We ran PW91 on CoAuSi2 (cobalt gold silicide) (space group Pmn2_1) and found that its volume is 14.5 Å³/atom.
We ran SevenNet-l3i5 (machine-learned potential) on ordered Sn0.5Si0.5O2 (space group Cc) and found that its volume is 21.9 Å³/atom.
Experimentally, InN (P63mc) has a volume of 15.39 Å³/atom (diffraction). When rock-salt InN (space group Fm-3m) is calculated with SevenNet-l3i5 (machine-learned potential), the volume is 13.1 Å³/atom.
We ran GFN1-xTB (tight binding) on SnPbSi4Ge6 (space group C2) and found that its volume is 25.2 Å³/atom.
We ran DFT (PBEsol) on Au3In2Sb (gold indium antimonide) (space group C2/m) and found that its volume is 21.0 Å³/atom.
We ran PET-MAD-S 1.6 (machine-learned potential) on ordered In0.5Al0.5P0.5Sb0.5 (space group Pm) and found that its volume is 27.3 Å³/atom.
We ran DFT (PBEsol) on LiYS2 (lithium yttrium sulfide) (space group R-3m) and found that its volume is 19.6 Å³/atom.
Experiment gives CsCNS (Pnma) a volume of 26.31 Å³/atom (diffraction). When CsCNS (space group Pnma) is calculated with SevenNet-0 (machine-learned potential), the volume is 28.2 Å³/atom.
When PdPtPb8 (space group C222) is calculated with DFT (PBEsol), the volume is 26.9 Å³/atom.
Measurements on Sn (I41/amd) find a volume of 27.06 Å³/atom (298 K, diffraction). When simple hexagonal Sn is calculated with DFT (PBE), the volume is 28.2 Å³/atom.
We ran DFT (PBEsol) on ordered Al0.75Ga0.25As (space group P-43m) and found that its volume is 23.0 Å³/atom.
When Ga3PAsSb (space group Imm2) is calculated with PET-OMAD-S (machine-learned potential), the volume is 23.6 Å³/atom.
We ran DFT (PBE) on InScO3 (indium scandium oxide) (space group R3c) and found that its volume is 12.6 Å³/atom.
When TiSSe (space group P3m1) is calculated with DFT (LDA), the volume is 18.8 Å³/atom.
When NiPdGe2 (nickel palladium germanide) (space group Pmn2_1) is calculated with DFT (PBEsol), the volume is 14.5 Å³/atom.
When FeSc3Y3SbP (space group Pm) is calculated with DFT (LDA), the volume is 21.2 Å³/atom.
When BeGeAsP (space group Pm) is calculated with DFT (PBE), the volume is 19.1 Å³/atom.
We ran DFT (r2SCAN) on HfVSi (space group P4/nmm) and found that its volume is 15.8 Å³/atom.
We ran DFT (r2SCAN) on defect chalcopyrite Ga2ZnTe4 and found that its volume is 30.7 Å³/atom.
We ran DFT (PBEsol) on HgZnSSe (space group P3m1) and found that its volume is 23.8 Å³/atom.
We ran DFT (PBE) on intermetallic CoAl4 (space group R-3m) and found that its volume is 14.8 Å³/atom.
When intermetallic In3Sr (space group P6_3/mmc) is calculated with PET-OMAD-S (machine-learned potential), the volume is 27.5 Å³/atom.
When GeSi2O6 (space group C222) is calculated with DFT (PBEsol), the volume is 14.9 Å³/atom.
We ran DFT (PBEsol) on VCoB2 (vanadium cobalt boride) (space group I-4m2) and found that its volume is 8.2 Å³/atom.
When alpha-GdC2 is calculated with PET-OMat-S (machine-learned potential) (remark: not the ground state), the volume is 14.6 Å³/atom.
We ran DFT (LDA) on CuSrBaO2Br (space group R3m) and found that its volume is 22.9 Å³/atom.
We ran MACE-MPA-0 (machine-learned potential) on TaWN2 (tantalum tungsten nitride) (space group Imm2) and found that its volume is 10.3 Å³/atom.
As measured, ThSiO4 (I41/amd) has a volume of 13.45 Å³/atom (diffraction). When ThSiO4 (space group I4_1/amd) is calculated with r2SCAN+D3(BJ), the volume is 13.4 Å³/atom.
When intermetallic Mg5In2 (space group C2/m) is calculated with DFT (PBE), the volume is 23.4 Å³/atom.
When HfZr5Au2Ag (space group Fmm2) is calculated with DFT (PBEsol), the volume is 20.4 Å³/atom.
We ran PET-MAD-S 1.6 (machine-learned potential) on GeSi4C (space group Cm) and found that its volume is 16.7 Å³/atom.
Experimentally, Rb2WCl6 (Fm-3m) has a volume of 27.42 Å³/atom (293 K, diffraction). When vacancy-ordered double perovskite Rb2WCl6 (space group Fm-3m) is calculated with DFT (LDA), the volume is 24.1 Å³/atom.